Q: What does rigid-ion Morse (force field) give for Ba2O6TiZr in Amm2 ((001) plane strained biaxially by +3%, remaining dimensions unchanged) (remark: doubtful)?
A: The strain energy per atom is 29.06 meV atom⁻¹ and the mean in-plane normal stress in the tension-positive convention is 10.41 GPa.

Q: What does PET-OMAD-S (machine-learned potential) give for O6Pb2TaY in Amm2 (remark: without LO-TO splitting)?
A: The highest Γ-point phonon frequency is 767 cm^-1.

Task: estimate the LDA result for a two-dimensional crystal of BiSbSe4Sn.
Answer: calculated E_gap 0.40 eV

Q: What does PET-OMAD-S (machine-learned potential) give for AgIn2Zn in Fm-3m (constrained to the Mg2AgZn lattice)?
A: The elastic stiffness coefficient c11 is 109.4 GPa, the elastic stiffness coefficient c12 is 135.8 GPa and the elastic stiffness coefficient c44 is 12.67 GPa.

Q: What does LDA give for CoNiSn2 in Pmm2 (uniaxially strained by +1.2% along [100])?
A: The density of electronic states g(E) within roughly 0.2 eV on either side of the Fermi level is 0.651 states/eV per atom, the ⟨vF⟩ is 2.837 10⁵ m/s, the spin polarization near the Fermi level is -44.60 % and the largest single-site spin moment (m_max) is 0.323 μB.

Task: estimate the MACE-MPA-0 (machine-learned potential) result for LaO7ScSi2 in C2 (constrained to the LuScSi2O7 lattice) (remark: without LO-TO splitting).
Answer: highest Γ-point phonon frequency 1007 cm^-1

Q: What does LDA give for C7GeSi8 in P3m1?
A: The volume is 11.6 Å^3/atom.

Task: estimate the PBE result for BiGe2InTe5 in P3m1.
Answer: calculated E_gap 0.19 eV

Task: estimate the r2SCAN result for CaYMn2O6 in Pmn21.
Answer: net spin moment 0.70 μB per atom

Q: What does PBEsol give for BaHf2O5 in C2/m?
A: The density ρ is 8.130 g/cm3, the nearest-neighbor distance averaged over all atoms is 2.081 Å, the cell parameter a is 18.14 Å, the unit-cell edge length b is 4.079 Å, the cell length c is 9.743 Å and the cell angle beta (conventional cell) is 102.5 deg.

Q: What does PBEsol give for AsIn2P in P-4m2 (+2% [001] uniaxial strain, lateral dimensions fixed)?
A: The lowest Γ-point phonon frequency excluding acoustic modes (imaginary reported as negative) is 57.65 cm^-1.

Task: estimate the PBEsol result for palladium oxide in P42/mmc (constrained to the NiO lattice).
Answer: density of electronic states g(E) within roughly 0.2 eV on either side of the Fermi level 0.103 states/eV per atom

Task: estimate the rev-vdW-DF2 result for GeO2Zn in Cm.
Answer: volume 13.3 Å^3/atom

Task: estimate the optB88-vdW result for In2N5Sc2Y in Imm2 (under biaxial strain of -2% in the (001) plane).
Answer: conduction-band effective mass 0.28 m0

Task: estimate the vdW-DF-cx result for MnMo2CoGe2 in P3m1.
Answer: density of electronic states g(E) within roughly 0.2 eV on either side of the Fermi level 0.652 states/eV per atom, spin polarization near the Fermi level -0.25 % and largest single-site spin moment (m_max) 2.670 μB

Task: estimate the PBEsol result for Cs2Pt3S2Se2 in Fmm2.
Answer: cell parameter a 6.507 Å, unit-cell edge length b 11.09 Å, cell length c 13.71 Å, density ρ 7.205 g/cm3, nearest-neighbor distance averaged over all atoms 2.677 Å and distance from platinum to the closest atom in its first coordination shell 2.341 Å

Q: What does HSEsol give for CaCdCl4 in C2/m?
A: The calculated E_gap is 5.08 eV.

Task: estimate the optB86b-vdW result for a two-dimensional crystal of molybdenum disulfide.
Answer: electron affinity χ 4.33 eV

Q: What does RPBE give for cubic perovskite barium zirconate (+1% [111] uniaxial strain, lateral dimensions fixed)?
A: The strain energy per atom is 1.181 meV atom⁻¹ and the uniaxial stress σ (positive in tension) is 2.447 GPa.

Task: estimate the SevenNet-l3i5 (machine-learned potential) result for CaBi2Pb in P4/mmm (+1% uniaxial strain along [100]).
Answer: volume 31.3 Å^3/atom

Q: What does PBE give for MgZn3S4 in P-43m?
A: The volume is 20.9 Å^3/atom.

Q: What does PBEsol give for GaAlN2 in Pmc21?
A: The cell parameter a is 3.148 Å, the unit-cell edge length b is 5.441 Å, the cell length c is 5.097 Å, the density ρ is 4.745 g/cm3 and the nearest-neighbor distance averaged over all atoms is 1.905 Å.

Task: estimate the HSE06@PBE result for sodium nitrite in Imm2.
Answer: calculated E_gap 4.40 eV
As measured, it has an optical gap of 3.14 eV (293 K).

Q: What does GW (G₀W₀@PBE) give for potassium bromide in Fm-3m (constrained to the RbBr lattice)?
A: The calculated Eg (direct) is 6.898 eV.
As measured, unstrained KBr (Fm-3m) has a band gap of 7.4 eV.

Task: estimate the PBEsol result for a two-dimensional crystal of Hf3S6Se2Ta (+1.5% equibiaxial in-plane strain).
Answer: density of electronic states g(E) within roughly 0.2 eV on either side of the Fermi level 0.311 states/eV per atom, strain energy per atom 4.546 meV atom⁻¹ and mean in-plane 2D stress (positive = tensile) 1.399 N/m

Task: estimate the rVV10 result for rhombohedral graphite (C) in R-3m (started as R-3m (form 1)).
Answer: incompressibility 156 GPa
Experiment gives C (diamond, Fd-3m) a bulk modulus of 442 GPa (isothermal).

Task: estimate the PBE result for InN4Sc3 in Pm-3m.
Answer: calculated E_gap 0.43 eV

Q: What does SevenNet-0 (machine-learned potential) give for BiF6Tl3 in Fm-3m (at 2 gigapascals)?
A: The volume is 22.2 Å^3/atom.

Task: estimate the PBE+U result for Ni3O4 spinel.
Answer: volume 9.1 Å^3/atom

Task: estimate the PBEsol result for AgBiSeTe in R3m (under biaxial strain of -2.4% in the (11-20) plane).
Answer: volume 31.0 Å^3/atom

Q: What does PET-OMAD-S (machine-learned potential) give for tantalum pentoxide in Cmmm (uniaxially strained by +2% along [010])?
A: The volume is 13.9 Å^3/atom.
As measured, unstrained Ta2O5 (Pmmm) has a volume of 12.73 Å³/atom (diffraction).

Task: estimate the PBE+D3(BJ) result for AgGaSSe in Pm (under biaxial strain of -1.5% in the (010) plane).
Answer: volume 18.6 Å^3/atom